Calculated properties

We ran HSE12s on orthorhombic cadmium zinc selenide (CdZnSe₂) in Pmc2₁, orthorhombic and found that its computed VBM–CBM gap is 2.0 eV. In experiments on CdZnSe2 (alloy, F-43m), the band gap is 2.1 eV (experimental value quoted from Adachi's 2009 compilation). When monoclinic Sn₂Sr₄SiGe₃ in Cm, monoclinic is calculated with GGA-PBEsol, the near-Fermi-level density of states (DOS, window half-width ≈ 0.4 eV) is 0.393 states/eV per atom, the Hill-averaged shear modulus G_H is 27.60 GPa, the Young's modulus (Voigt–Reuss–Hill average) is 68.71 GPa, the highest Gamma-point phonon wavenumber of the calculated cell is 333.5 1/cm, the mixing energy relative to Sr₂SnGe₂ and Sr₂SnSi₂ in the Cmmm structure is 1.512 meV/atom and the ν_H is 0.245. When RuNiAgAl2 in I4mm (+2.25% biaxial strain in the (001) plane) is calculated with r²SCAN, the E_strained − E_unstrained is 10.62 meV/atom and the mean in-plane stress (negative in compression) is 5.523 GPa. We ran EAM (force field) on tetragonal Ti-Pt-Cu compound TiPt₂Cu in I4/mmm, tetragonal and found that its Hill-averaged shear modulus G_H is 58.82 GPa, its Young's modulus (Voigt–Reuss–Hill average) is 161.2 GPa, its C11 is 245.0 GPa, its C12 is 184.5 GPa, its C13 is 186.4 GPa and its C33 is 264.7 GPa. When KGeSb in P63mc is calculated with HSE, the computed VBM–CBM gap is 0.7 eV. When tetragonal Ca-Au-Ga-Al compound CaAu₂GaAl in I-4m2, tetragonal is calculated with GGA-PBEsol, the bulk modulus K is 85 GPa. When monoclinic In₂GeBr₂I₂ in C2/m, monoclinic is calculated with r²SCAN (remark: doubtful: it relaxed to a cell whose proportions differ from the given one's by over 8%), the bulk modulus K is 18 GPa. When monoclinic GaInSSe in Cm, monoclinic is calculated with optB88-vdW (remark: doubtful: it includes the strain energy of another functional's geometry), the formation energy is -0.6 eV/atom. We ran HISS on monoclinic dibismuth tetroxide in C2/c, monoclinic (+1% uniaxial strain along [001]) and found that its average volume per atom is 14 Å^3/atom. Experimentally, unstrained BiO2 (C2/c) has a volume of 13.98 Å³/atom (diffraction). We ran r²SCAN on trigonal magnesium zinc arsenide (MgZn₂As₂) in P-3m1, trigonal (remark: without LO-TO splitting) and found that its top zone-centre optical mode is 240 1/cm. We ran r²SCAN on rhombohedral Sc₂SbTe in R-3m, rhombohedral and found that its ρ_ph(300 K) in the ab plane is 23.66 μΩ·cm, its phonon-limited electrical resistivity ρ_c at 300 K is 27.53 μΩ·cm, its λ_ep is 0.278 and its electron mean free path (EMFP) at 300 K is 7.059 nm. We ran PET-OMat-S (machine-learned potential) on orthorhombic Ag₂AsS₃ in Imm2, orthorhombic and found that its formation energy is -0.1 eV/atom. When hexagonal La-Ag-Al compound LaAg₂Al₃ in P6/mmm, hexagonal is calculated with MACE-MPA-0 (machine-learned potential), the bulk modulus K is 84 GPa. When monoclinic Zr-W compound Zr₂W in C2/m, monoclinic is calculated with GGA-PBEsol, the computed VBM–CBM gap is 0.0 eV. We ran GGA-PBEsol on Ba2SrPbPt2O6 in Cm (-1.6% biaxial strain in the (010) plane) and found that its average volume per atom is 16 Å^3/atom. We ran r²SCAN on hexagonal sodium beryllium arsenide (NaBeAs) in P-6m2, hexagonal (on the lattice of NaBeP) and found that its computed VBM–CBM gap is 0.8 eV. We ran SOGGA on orthorhombic rubidium platinum selenide (Rb₂PtSe₂) in Immm, orthorhombic (+1.2% biaxial strain in the (100) plane) and found that its E_strained − E_unstrained is 1.287 meV/atom and its mean in-plane stress (negative in compression) is 0.633 GPa. We ran OFR2 on ReSSe in P-3m1 and found that its near-Fermi-level density of states (DOS, window half-width ≈ 0.2 eV) is 0.644 states/eV per atom. When tetragonal SnCd₂SiAs₄ in I-4, tetragonal is calculated with HISS, the computed VBM–CBM gap is 1.3 eV. When rhombohedral barium calcium selenide (BaCaSe₂) in R-3m, rhombohedral is calculated with r²SCAN, the orientationally averaged electronic relative permittivity ε_r,∞ is 5.007, the mean long-wavelength refractive index is 2.238 and the optical anisotropy Δn (n_e − n_o) is 0.018. When tetragonal NbSi₄C₅ in I-4, tetragonal is calculated with vdW-DF3-opt1, the near-Fermi-level density of states (DOS, window half-width ≈ 0.2 eV) is 0.362 states/eV per atom. We ran r²SCAN on rhombohedral Tl₄CdP₄S in R3m, rhombohedral (at 1 GPa) and found that its a is 4.234 Å, its c lattice constant is 51.80 Å, its crystal density is 6.729 g/cc, its mean nearest-neighbour distance is 2.574 Å, its shortest S nearest-neighbour distance is 2.600 Å and its distance from S to its farthest first-shell neighbor is 2.600 Å. We ran DFT-LDA on 2H-elemental silicon (-0.5% uniaxial strain along [0001]) and found that its average volume per atom is 20 Å^3/atom. When unstrained Si (Fd-3m) is measured, the volume is 20.02 Å³/atom (300 K, diffraction). We ran MACE-MPA-0 (machine-learned potential) on PtPd in I41/amd and found that its average volume per atom is 15 Å^3/atom. When tetragonal Hf-Au-Cu compound Hf₂Au₃Cu in P4mm, tetragonal is calculated with HSE, the computed VBM–CBM gap is 0.0 eV. When monoclinic PdTeO₃ in P2₁/m, monoclinic (+0.5% biaxial strain in the (001) plane) is calculated with HSE, the computed VBM–CBM gap is 2.1 eV. We ran r²SCAN on cubic lithium beryllium silicide (Li₂BeSi) in F-43m, cubic and found that its hole eff. mass (directional harmonic avg.) is 0.111 m_0. We ran GGA-PBEsol on monoclinic indium monoantimonide in P2₁/m, monoclinic and found that its crystal density is 7.272 g/cc, its mean nearest-neighbour distance is 3.062 Å, its a is 3.062 Å, its lattice constant b is 5.292 Å, its c lattice constant is 6.669 Å and its conventional unit-cell parameter β is 90.68 deg. Measurements on InSb (cubic, F-43m) find a density of 5.78 g/cm³. We ran GGA-PBEsol on B2 AlPt (remark: without LO-TO splitting) and found that its top zone-centre optical mode is 226 1/cm. When tetragonal Mg-La-Pd-Al compound MgLaPd₂Al in I-4m2, tetragonal is calculated with DFT-LDA, the near-Fermi-level density of states (DOS, window half-width ≈ 0.2 eV) is 0.554 states/eV per atom. When rhombohedral Rb₄STe in R-3m, rhombohedral is calculated with r²SCAN, the a is 5.778 Å, the c lattice constant is 28.30 Å, the crystal density is 3.054 g/cc and the mean nearest-neighbour distance is 3.433 Å. We ran GGA-PBEsol on tetragonal gold copper indium telluride (AuCuIn₂Te₄) in I-42m, tetragonal and found that its formation energy is -0.2 eV/atom.